First-principles data

SevenNet-l3i5 (machine-learned potential) predicts that anti-ThCr2Si2-type La2BiO2 has a volume of 23.9 Å³/atom.
PBEsol predicts that B2 C4 Sc1 Zr3 [#38] has a volume of 11.7 Å³/atom.
SevenNet-0 (machine-learned potential) predicts that Ag1 I1 O4 [#88] has a volume of 15.2 Å³/atom. In experiments on it, the volume is 14.51 Å³/atom (diffraction).
MACE-MPA-0 (machine-learned potential) predicts that GeSi5N8 [Pm] has a volume of 10.9 Å³/atom.